Calculated properties

Formula, Space group, System, Theory, Result, measured
CsCl-type ZrRu, -, -, DFT (PBEsol), crystal density 9.460 g cm⁻³; average distance from each atom to its closest neighbor 2.799 Å; lattice constant a 3.232 Å; average distance from the Zr site to its 8 nearest neighbors 2.799 Å, a = 3.25 Å (diffraction)
Cu, Fm-3m, -, DFT (PBEsol), crystal density 9.347 g cm⁻³; average distance from each atom to its closest neighbor 2.518 Å; lattice constant a 3.561 Å; average distance from the Cu site to its 12 nearest neighbors 2.518 Å, "density = 8900 kg/m³ (300 K), a = 3.615 Å (fcc)"
C15 Au₂Na, -, -, DFT (PBEsol), crystal density 11.68 g cm⁻³; average distance from each atom to its closest neighbor 2.915 Å; lattice constant a 7.797 Å; average distance from the Na site to its 16 nearest neighbors 3.269 Å, a = 7.79 Å (C15 (Cu2Mg type))
hexagonal PtRhCu₆, "P6̄m2, No. 187", -, DFT (PBEsol), crystal density 11.59 g cm⁻³; average distance from each atom to its closest neighbor 2.555 Å; lattice constant a 5.177 Å; length of lattice vector c 4.192 Å; average distance from the Pt site to its 12 nearest neighbors 2.592 Å, -
cubic dicobalt phosphide (Co₂P), "Fm3̄m, No. 225", -, DFT (PBEsol), crystal density 7.474 g cm⁻³; average distance from each atom to its closest neighbor 2.206 Å; lattice constant a 5.095 Å; average distance from the Co site to its 4 nearest neighbors 2.206 Å, Co2P (Pnma): density = 7.55 g/cm³ (theoretical density)
tetragonal Li₄SO, "P4/mmm, No. 123", -, DFT (PBEsol), crystal density 1.839 g cm⁻³; average distance from each atom to its closest neighbor 2.172 Å; avg. distance from O to its 8 NNs 2.140 Å; avg. distance from S to its 8 NNs 2.333 Å, -
Hf3GeO8, Immm, -, DFT (PBEsol), crystal density 8.764 g cm⁻³; average distance from each atom to its closest neighbor 1.974 Å; lattice constant a 6.263 Å; b 6.674 Å; length of lattice vector c 6.674 Å; avg. distance from Ge to its 6 NNs 1.937 Å, -
cubic ZrPtGe, "F4̄3m, No. 216", under uniaxial strain of -3% in the [110] direction, DFT (PBEsol), crystal density 10.44 g cm⁻³; average distance from each atom to its closest neighbor 2.629 Å; minimum distance from Ge to its nearest neighbors 2.625 Å; longest center-to-vertex distance in the Ge coordination polyhedron 2.670 Å; average transverse strain 1.010 %, -